DFT results

PBE+U gives BaP₂Cr₂O₈ (space group P1, triclinic) a largest spin moment on one atom of 3.750 μB.
PBEsol gives a freestanding sheet of AlInSeTe₂ (remark: doubtful) a work function of 5.37 eV.
CHGNet 0.3.0 (machine-learned potential) predicts that CaF2-type nickel disilicide has a lowest optical phonon at the zone centre (negative if imaginary) of -172.1 cm⁻¹.
PBE+D3(BJ) gives InGaSeTe (space group R3m, rhombohedral) (+2.4% biaxial strain in the (0001) plane) (remark: without LO-TO splitting) a highest zone-center phonon of 242 cm⁻¹.
r2SCAN gives HfSi (hafnium monosilicide) (space group Cmmm, orthorhombic) a density of 9.816 g/cm³, a mean distance to the nearest neighbour of 2.702 Å, a lattice constant a of 3.868 Å, a lattice constant b of 4.789 Å, a lattice constant c of 3.773 Å and a mean distance from the Hf site to its 4 nearest neighbours of 2.702 Å. In the lab, HfSi (Pnma) shows a density of 10.28 g/cm³ (X-ray).
PBEsol gives In₂BP₂As (space group Imm2, orthorhombic) a shear modulus (Hill average) of 44.66 GPa, a Young's modulus (Hill average) of 113.0 GPa, a Poisson's ratio (Hill average) of 0.266, a Vickers hardness (empirical estimate) of 6.744 GPa and a longitudinal speed of sound in a polycrystal of 5.276 km/s.
r2SCAN gives HfGeO₄ (hafnium germanate) (space group P-4m2, tetragonal) a volume of 10.5 Å³ per atom. When HfGeO4 (I41/a) is measured, the volume is 10.34 Å³/atom (diffraction).
GW (G0W0 from PBE) gives CuAu-ordered GaAlN2 (space group P-4m2) (+1.5% shear strain between [110] and [001]) a computed smallest direct gap of 4.053 eV.
r2SCAN gives Hg₂GeSe₄ (space group I-4, tetragonal) (+1.5% biaxial strain in the (100) plane) a lattice constant c of 11.66 Å, a density of 6.787 g/cm³, a mean distance to the nearest neighbour of 2.474 Å, a shortest distance from Ge to its first shell of neighbours of 2.383 Å, a longest distance from Ge to its first shell of neighbours of 2.385 Å and a strain normal to the (100) plane of -1.668 %. Experimentally, unstrained Hg2GeSe4 (I-4) has a = 5.674, c = 11.249 Å (150 K, diffraction). Experimentally, unstrained Hg2GeSe4 (low-temperature tetragonal, I-4) has a density of 7.231 g/cm³ (calculated from lattice parameters, X-ray).
r²SCANh predicts that GeSb₂Te₄ (GST124) (space group R3m, rhombohedral) (remark: doubtful: the step to a band edge, which was taken from another method's bands, may not hold here) has a computed band gap of 0.33 eV.
LDA gives 3C-germanium carbide a volume of 11.8 Å³ per atom.
r2SCAN predicts that rubidium manganese oxide (Rb₅Mn₃O₆) (space group I-42d, tetragonal) has a largest spin moment on one atom of 4.290 μB.
PBE+D3(BJ) predicts that NaInCl₄ (sodium tetrachloroindate) (space group C2/m, monoclinic) has a mean distance from the Na site to its 6 nearest neighbours of 2.783 Å.
PBEsol predicts that scandium gallium aluminum oxide (ScGaAl₂O₆) (space group R3, rhombohedral) (R3 order with 75% unlike pairs) has a lattice constant a of 4.987 Å, a lattice constant c of 13.35 Å, a density of 4.583 g/cm³ and a mean distance to the nearest neighbour of 1.912 Å.
HSE06 predicts that Al₂PCl (space group P-6m2, hexagonal) has a computed band gap of 0.00 eV.
SevenNet-l3i5 (machine-learned potential) gives PtPdGeSi (space group Pm) a formation energy of -0.56 eV per atom.
revPBE gives BiVSe4 (space group Cmmm) a density of states within about 0.2 eV of the Fermi level of 0.755 states/eV per atom, a spin polarisation near the Fermi level of 39.63 % and a largest spin moment on one atom of 1.226 μB.
PBEsol gives a sheet of Zr2VWSe8 (remark: not the ground state) a density of states within about 0.2 eV of the Fermi level of 0.574 states/eV per atom and a spin polarisation near the Fermi level of 34.48 %.
TPSS predicts that HfMoCN (space group P3m1) (+1.5% biaxial strain in the (0001) plane) has a density of states within about 0.2 eV of the Fermi level of 0.416 states/eV per atom and a mean Fermi velocity of 3.848 10⁵ m/s.
r2SCAN gives rock-salt aluminum arsenide a density of states within about 0.2 eV of the Fermi level of 0.353 states/eV per atom, a mean Fermi velocity of 7.338 10⁵ m/s, a shear modulus (Hill average) of 40.90 GPa, a Young's modulus (Hill average) of 106.7 GPa and an energy relative to the zinc blende structure of 368.8 meV/atom. When AlAs (F-43m) is measured, the shear modulus is 44 GPa and the Young's modulus is 116 GPa.
PET-OMat-S (machine-learned potential) predicts that rubidium silver copper bromide (RbAgCuBr₄) (space group I-4m2, tetragonal) has a shear modulus (Hill average) of 8.15 GPa, a Young's modulus (Hill average) of 20.86 GPa, an elastic constant C11 of 55.03 GPa, an elastic constant C12 of 33.97 GPa, an elastic constant C13 of 3.69 GPa and an elastic constant C33 of 9.94 GPa.
PBEsol gives a freestanding sheet of Sb₄Se₃Te₃ (+4.5% biaxial strain in its plane) (remark: doubtful: the gap is so narrow that the bands may be inverted) a hole mass (harmonic mean over directions) of 0.495 m_e.
PBEsol predicts that barium manganese phosphide (BaMn₂P₂) (space group I4/mmm, tetragonal) has a formation energy of -0.84 eV per atom.
rigid-ion Morse (force field) predicts that ilmenite-type zinc metasilicate (space group R-3, rhombohedral) has a volume of 9.1 Å³ per atom. In the lab, ZnSiO3 (C2/c) shows a volume of 11.05 Å³/atom (diffraction).